Calculated properties

Compound  Space group  System  Theory  Remark  Result  measured
wurtzite CdS  P63mc  -  DFT-r2SCAN  -  hole effective mass (harmonic mean over directions) 0.423 m0  hole mass = 0.8 m_e (300 K)
ordered Ge₀.₇₅Si₀.₂₅  #186  sheared by +3% between the [0001] and [11̄00] axes  DFT-PBEsol  doubtful: the gap is so narrow that the bands may be crossed or inverted  calculated band gap Eg 0.07 eV  -
Ta₂Nb₃VN₆  #156  +2% axial strain in the [11̄00] direction  DFT-PBEsol  -  a 2.943 Å; c-axis lattice parameter 16.89 Å; crystal density 10.29 g/cm^3; nearest-neighbor distance averaged over all atoms 2.183 Å; smallest first-neighbour distance of nitrogen 2.115 Å; maximum distance from N to its first-shell neighbors 2.232 Å  -
Al₃P₂As  #156  -  DFT-PBE  -  ε(0) 10.8  -
protactinium(V) oxybromide (PaOBr₃)  #12  sheared by +3.6% between the [100] and [010] axes  rVV10  -  lowest Γ-point phonon frequency excluding acoustic modes (imaginary reported as negative) 28.14 cm-1  -
Ge₂Sb₂Se₂Te₃  #8  biaxial ε∥ = +4.5%, (001) plane  MACE-MPA-0 (machine-learned potential)  -  E_strained − E_unstrained 24.68 meV per atom; mean in-plane stress σ∥ (positive = tensile) 2.582 GPa  -
Bi3SbTe6  -  sheet  DFT-PBE  -  ΔHf -0.20 eV/atom  -
trigonal Te  P3121  -1.5% uniaxial strain along [11-20]  DFT (LDA)  without LO-TO splitting  maximum zone-center phonon frequency (no LO-TO splitting) 124 cm-1  unstrained Te (crystalline tellurium, P3121): highest zone-centre phonon = 142 cm⁻¹ (Raman scattering)
Ca5OSe4  I4/mmm  at 4 GPa  DFT-PBEsol  -  volumetric strain -6.294 %  -
GeSSe  -  2D slab  HSE06+SOC  -  calculated direct band gap 1.366 eV  -
indium orthoniobate (InNbO₄)  #115  -  MACE-MPA-0 (machine-learned potential)  -  mean atomic volume 11.7 Å3/atom  InNbO4 (P2/c): volume = 11.96 Å³/atom (diffraction)
InGa₂P₂Sb  #119  -  DFT-PBEsol  -  ΔHf -0.19 eV/atom  -
wurtzite aluminium nitride  -  uniaxial [112̄0] strain of -2.4%, laterally clamped  DFT-PBEsol  -  electron band mass 0.31 m0  -
Ti₂HgC₂  #99  -  DFT-r2SCAN  -  density of states within about 0.2 eV of the Fermi energy 0.262 states/eV per atom  -
2H-niobium(IV) sulfide  -  at 8 GPa  GFN1-xTB (tight binding)  -  density of states within about 0.2 eV of the Fermi energy 1.262 states/eV per atom  -
ordered W₀.₅Mo₀.₅S₂  #187  biaxial ε∥ = +0.75%, (0001) plane  GW (G0W0@LDA)  -  calculated band gap Eg 1.29 eV  unstrained W0.5Mo0.5S2 (alloy, P63/mmc): band gap = 1.4 eV (photoluminescence at ambient conditions)